* Ag<sub>2</sub>PtNiO<sub>4</sub> (space group P2/m, #10), uniaxial [010] strain of +1.5%: BEEF-vdW min. optical phonon freq. at Γ (imag. as negative) 21.48 cm⁻¹
* CGa<sub>4</sub>Cl<sub>6</sub>O (space group R3m, #160): r2SCAN+D3(BJ)-ATM electron effective mass m* 1.23 mₑ
* AuBa<sub>2</sub> (space group P-3m1, #164): HISS+SOC (remark: without LO-TO splitting) maximum zone-center phonon frequency (no LO-TO splitting) 84 cm⁻¹
* Mo<sub>2</sub>Ti (space group Cmcm, #63): GGA-PBEsol min. optical phonon freq. at Γ (imag. as negative) 136.0 cm⁻¹, electron-phonon coupling parameter 0.446, mean free path of electrons at 300 K 6.636 nm
* CrB-type PtHf: PET-OMat-S (machine-learned potential) mean atomic volume 19 A^3/atom; vs measured: PtHf (Pm-3m): volume 16.85 Å³/atom (diffraction)
* Al<sub>2</sub>RuPt (space group Fm-3m, #225): PBEsol+DMFT theoretical band gap 0.0 eV
* TiPtSi (space group P-62m): GGA-PBEsol (remark: without LO-TO splitting) maximum zone-center phonon frequency (no LO-TO splitting) 410 cm⁻¹
* SnAgCsCl<sub>6</sub> (space group P312, #149), +2.25% shear deformation between [11-20] and [1-100]: SOGGA11 direction-averaged optical dielectric constant 2.551, n<sub>avg</sub> (long-wavelength limit, mean over directions) 1.597